{"formula": "GdB6", "sg": "Pm-3m", "xc": "r2SCAN+D3", "volume [Å³ per atom]": 9.7, "expt.": "volume = 9.93 Å³/atom (diffraction)"}
{"formula": "Th7Rh3", "sg": "P6_3mc", "xc": "MS2", "volume [Å³ per atom]": 26.2, "expt.": "volume = 27.40 Å³/atom (diffraction)"}
{"formula": "Ni3Sn4", "sg": "C2/m", "xc": "rev-vdW-DF2", "volume [Å³ per atom]": 18.0, "expt.": "volume = 17.86 Å³/atom (diffraction)"}
{"formula": "orthorhombic FeSe2", "xc": "PBE0", "net moment [μB per atom]": 0.00}
{"formula": "Mn7SiO12", "sg": "I41/acd", "xc": "LAK", "lattice constant a [Å]": 9.522, "lattice constant c [Å]": 18.853, "expt.": "a = 9.427, c = 18.695 Å (diffraction)"}
{"formula": "KOs2O6", "sg": "Fd-3m", "xc": "rev-vdW-DF2", "longitudinal speed of sound [km/s]": 6.05, "transverse speed of sound [km/s]": 3.51, "Debye temperature [K]": 475, "expt.": "Debye temperature = 280 K (β-pyrochlore)"}
{"formula": "HfAg", "sg": "P4/nmm", "xc": "DFT (r2SCAN)", "lattice constant a [Å]": 3.420, "lattice constant c [Å]": 6.577}
{"formula": "wurtzite GaN", "sg": "P6_3mc", "xc": "PBE+D3", "electronic permittivity": 5.89, "expt.": "electronic permittivity = 5.47 (wurtzite, 300 K)"}
{"formula": "CaTe2O5", "sg": "P2_1/c", "xc": "r2SCAN0", "calculated band gap [eV]": 5.86}
{"formula": "MgS", "sg": "F-43m", "xc": "PBE0", "volume [Å³ per atom]": 22.7, "expt.": "MgS (Fm-3m): volume = 17.61 Å³/atom (diffraction)"}
{"formula": "Mg7Si4O14(OH)2", "sg": "C2", "xc": "LAK", "energy of formation [eV per atom]": -2.84}
{"formula": "tetragonal AgGaS2", "xc": "revPBE", "remark": "the highest polar mode's", "TO phonon at Γ [cm⁻¹]": 324}
{"formula": "VMoO5", "sg": "P4/n", "xc": "r2SCAN+rVV10", "spin moment of V [μB]": 0.62, "expt.": "ordered moment = 0.41 μB (for V, 2 K, neutron powder diffraction)"}
{"formula": "tetragonal CsO2", "xc": "B3LYP", "calculated least direct gap [eV]": 2.70}
{"formula": "CuAl2O4", "sg": "Fd-3m", "xc": "hybrid DFT (HSE06)", "remark": "in its own antiferromagnetic order", "net moment [μB per atom]": 0.00}
{"formula": "AlN", "sg": "F-43m", "xc": "DFT (r2SCAN)", "energy of formation [eV per atom]": -1.61, "expt.": "AlN (wurtzite, P63mc): formation enthalpy = -318.4 kJ/mol (300 K)"}
{"formula": "malayaite (CaSnSiO5)", "xc": "vdW-DF3-opt2", "calculated band gap [eV]": 3.42}
{"formula": "NaI", "sg": "Fm-3m", "xc": "SCAN", "isotropic shear modulus [GPa]": 9.97, "isotropic Young's modulus [GPa]": 25.0, "isotropic Poisson's ratio": 0.253, "elastic constant C11 [GPa]": 36.2, "elastic constant C12 [GPa]": 7.1, "elastic constant C13 [GPa]": 7.1, "expt.": "shear modulus = 8.59 GPa, Young's modulus = 22 GPa, Poisson's ratio = 0.274 (298.15 K), C11 = 30.1 GPa (single crystal), C12 = 8.8 GPa (NaCl structure, single crystal, 298 K, adiabatic, ultrasonic)"}
{"formula": "Cr2GeC MAX phase", "sg": "P6_3/mmc", "xc": "rVV10", "bulk modulus [GPa]": 176, "expt.": "bulk modulus = 165 GPa (sound velocities)"}
{"formula": "mixed-valence perovskite CsAuBr3", "xc": "DFT (r2SCAN)", "volume [Å³ per atom]": 34.9}
{"formula": "B1 AgCl", "xc": "optB86b-vdW", "isotropic shear modulus [GPa]": 7.74, "isotropic Young's modulus [GPa]": 22.1, "isotropic Poisson's ratio": 0.428, "elastic constant C11 [GPa]": 72.8, "elastic constant C12 [GPa]": 40.4, "elastic constant C13 [GPa]": 40.4, "expt.": "shear modulus = 7.1 GPa, Young's modulus = 20 GPa, Poisson's ratio = 0.413 (rock salt, 300 K, Hill average of single-crystal constants, ultrasonic pulse), C11 = 75.8 GPa (at a low temperature, from ultrasonic speeds of sound, on a single crystal), C12 = 36 GPa (NaCl structure)"}
{"formula": "rock-salt VO", "sg": "Fm-3m", "xc": "DFT (r2SCAN)", "energy of formation [eV per atom]": -2.23, "expt.": "formation enthalpy = -426.38 kJ/mol"}
{"formula": "half-Heusler GdPdBi", "xc": "optB88-vdW", "calculated band gap [eV]": 0.00, "expt.": "band gap = 0.07 eV (polycrystal, thermal activation of resistivity above room temperature)"}
{"formula": "Mo", "sg": "Im-3m", "xc": "DFT (PBEsol)", "longitudinal speed of sound [km/s]": 6.59, "transverse speed of sound [km/s]": 3.49, "Debye temperature [K]": 466, "expt.": "longitudinal speed of sound = 6.3 km/s, transverse speed of sound = 3.35 km/s (polycrystal, 295 K), Debye temperature = 460 K (calorimetric, low-temperature specific heat)"}